Computed values

As measured, CV2 (Pbcn) has a volume of 10.99 Å³/atom (diffraction). With GGA-PBE, we obtain for CV₂ [P3̄m1] a volume of 11.0 A^3/atom.
With GGA-PBEsol, we obtain for AlB₂ [P6/mmm] a volume of 8.5 A^3/atom.